Computed values

crystal  symmetry  system  theory  remark  maximum zone-center phonon frequency (no LO-TO splitting) [1/cm]  measured
ordered In₀.₅Ga₀.₅N  P3m1  shear strain of +2.4% between the [0001] and [11̄00] directions  GFN1-xTB (tight binding)  without LO-TO splitting  465  -
ordered In₀.₅Ga₀.₅Se  P3̄m1  -  PET-OMAD-S+D3(BJ) (machine-learned potential)  without LO-TO splitting  270  -
Sc₃InAl₂N₆ (scandium indium aluminum nitride)  P3m1  2 GPa  PET-OMAD-S (machine-learned potential)  without LO-TO splitting  693  -
ScYAlN₃ (scandium yttrium aluminum nitride)  P3m1  -  PBEsol  without LO-TO splitting  710  -
ZrSiO₄  F4̄3m  constrained to the GeSiO₄ lattice  SevenNet-l3i5 (machine-learned potential)  without LO-TO splitting  1377  unstrained ZrSiO4 (zircon, tetragonal, I41/amd): highest zone-centre phonon = 1008 cm⁻¹ (Raman spectroscopy)
AlN (aluminum nitride)  F4̄3m  -  PBE+D4  without LO-TO splitting  658  AlN (F-43m): highest zone-centre phonon = 646 cm⁻¹ (film, infrared spectroscopic ellipsometry)
ordered Mg₀.₅Zn₀.₅O  R3̄m  under uniaxial strain of +1% in the [11̄00] direction  rigid-ion Morse (force field)  without LO-TO splitting  702  -
ordered CdS₀.₅Te₀.₅  P3m1  -  PBE+D3(BJ)  without LO-TO splitting  257  -
MoS₂ (molybdenum sulfide)  -  nanosheet, uniaxial Δa/a0 = +1.5%, with a the shortest lattice vector  PW91  without LO-TO splitting  453  -
HfSSe  -  sheet, -0.5% biaxial strain in its plane  LDA  without LO-TO splitting  318  -
TaWSi4  Cmmm  -2.25% uniaxial strain along [001]  PBEsol  without LO-TO splitting  415  -
B2NP  P-6m2  -  LDA  without LO-TO splitting  1378  -
rock-salt ZrN  Fm-3m  -0.75% uniaxial strain along [001]  optB88-vdW  without LO-TO splitting  498  -
hcp Pt  -  +4.5% biaxial strain parallel to (0001)  PBEsol  without LO-TO splitting  186  -
NbSe₂ (niobium selenide)  -  nanosheet, +2% in-plane biaxial strain  PET-MAD-S 1.6 (machine-learned potential)  without LO-TO splitting  271  -
CdPbSeTe  R3m  2 GPa  PBE  without LO-TO splitting  132  -
InGaSb2  P3m1  -  PBEsol  without LO-TO splitting  205  -
In₃P₂As  P3m1  -0.75% biaxial strain parallel to (0001)  LDA  without LO-TO splitting  331  -
WC-type NbN  P-6m2  +0.5% biaxial strain in the (0001) plane  PET-MAD-S 1.6 (machine-learned potential)  without LO-TO splitting  509  -
Hg₂Cd₂S₃Se  P3m1  (101̄0) in-plane biaxial strain of +2%, no out-of-plane cell relaxation  PBE  without LO-TO splitting  255  -
ilmenite-type TaLiO₃  -  -  SevenNet-0+D3(BJ) (machine-learned potential)  without LO-TO splitting  762  -
GaBP₂  Ima2  -  PBEsol  without LO-TO splitting  718  -
MgCuO2  P-6m2  -  MACE-MPA-0 (machine-learned potential)  without LO-TO splitting  496  -
Al2AsSb  R3m  -  PBE  without LO-TO splitting  349  -